First-principles data

Crystal  Space group  Case  Method  Remark  Result  experimental value
delafossite CoPdO2  -  -  HSEsol+SOC  -  computed band gap 0.00 eV  band gap = 0 eV (a metal, no gap)
FeTi3  Immm  -  DFT (PBEsol)  -  density of states within about 0.2 eV of the Fermi level 1.075 states/eV per atom; mean Fermi velocity 2.425 10⁵ m/s; shear modulus (Hill average) 69.02 GPa; Young's modulus (Hill average) 179.1 GPa; Poisson's ratio (Hill average) 0.298; longitudinal speed of sound in a polycrystal 6.450 km/s  -
HgCa  Cmcm  -  DFT (PBEsol)  -  density of states within about 0.2 eV of the Fermi level 0.862 states/eV per atom; mean Fermi velocity 3.971 10⁵ m/s  -
InNi6Ti  P4/mmm  -  DFT-LDA  -  volume 11.5 Å³ per atom  -
TaW2B2  P4/mbm  -  DFT-LDA  -  energy of formation -0.40 eV per atom  -
K2PbBiSb  Ima2  -  optB86b-vdW  -  computed band gap 0.00 eV  -
Co3NiF4Br4  Cm  -  r2SCAN+rVV10  doubtful  hole mass (harmonic mean over directions) 5.726 m_e  -
V3C2N  Immm  +0.5% (001) biaxial strain  r2SCAN meta-GGA  without LO-TO splitting  top optical phonon 690 cm⁻¹  -
ordered Mg0.5Zn0.5Hf0.25Zr1.75  I4mm  uniaxial strain ∥ [001]: +1%  r2SCAN meta-GGA  -  volume 21.8 Å³ per atom  -
GaZnRh4Sc2  P4/mmm  -  DFT (PBEsol)  without LO-TO splitting  top optical phonon 300 cm⁻¹  -
stannite CCdTS  -  -  DFT-LDA  without LO-TO splitting  top optical phonon 343 cm⁻¹  -
ordered Cd0.5Zn0.5S  R3m  -2.4% uniaxial deformation along [0001], cell otherwise fixed  r2SCAN meta-GGA  -  energy relative to the unstrained cell 5.477 meV/atom; uniaxial stress, positive in tension -3.072 GPa  -
FrRbAg2Te2  P-3m1  at 4.5 GPa  HISS  -  volume 31.9 Å³ per atom  -
In2AuPd  P-3m1  -  HSE06 hybrid DFT  -  energy of formation -0.43 eV per atom  -
Ba2CN2BrI  Cm  at 6 GPa  SCAN  -  computed smallest direct gap 4.237 eV  -
InK2CsCl6  R3  +2% (0001) biaxial strain  DFT (PBEsol)  without LO-TO splitting  top optical phonon 258 cm⁻¹  -